Calculated properties

When hexagonal gallium monosulfide (space group P6̄m2) is calculated with PBE+D3, the volume is 21.6 Å3/atom. When GaS (P63/mmc) is measured, the volume is 21.57 Å³/atom (diffraction).
We ran DFT-PBE on orthorhombic Li₂SrTaNbO₇ (space group Cmmm) and found that its volume is 12.2 Å3/atom.
When columbite-type tin(IV) oxide is calculated with DFT-PBEsol, the volume is 12.0 Å3/atom. Measurements on SnO2 (P42/mnm) find a volume of 11.97 Å³/atom (diffraction).
When tetragonal barium lead tin oxide (Ba₂PbSn₃O₉) (space group P4/mmm) is calculated with DFT-PBE (remark: doubtful), the volume is 14.3 Å3/atom.
We ran DFT-PBE on tetragonal WSiO₄ (space group I4̄m2) and found that its volume is 11.0 Å3/atom.
When In4TeSeS2 (space group P3m1) is calculated with MACE-MPA-0+D3(BJ) (machine-learned potential), the volume is 29.8 Å3/atom.
When cubic zirconium(IV) oxide (external pressure of 6 GPa) is calculated with DFT-PBE, the volume is 10.9 Å3/atom. When ZrO2 (Fm-3m) at ambient pressure is measured, the volume is 11.34 Å³/atom (diffraction).
When tetragonal manganese indium gallium carbide (Mn₆InGaC₂) (space group P4/mmm) ((001)-plane biaxial strain: +1.5%) is calculated with MACE-MPA-0 (machine-learned potential), the volume is 12.3 Å3/atom.
When trigonal HgZnSTe (space group P3m1) ((0001)-plane biaxial strain: +0.75%) is calculated with DFT-PBEsol, the volume is 26.9 Å3/atom.
When α-moly disilicide (space group I4/mmm) is calculated with PBE+D2, the volume is 13.3 Å3/atom. As measured, it has a volume of 13.42 Å³/atom (diffraction).
When rhombohedral TlAuNSb (space group R3m) (external pressure of 3 GPa) is calculated with DFT-PBEsol, the volume is 20.8 Å3/atom.
When monoclinic cobalt nickel silicide (Co₄NiSi₁₀) (space group C2/m) is calculated with optB88-vdW, the volume is 13.2 Å3/atom.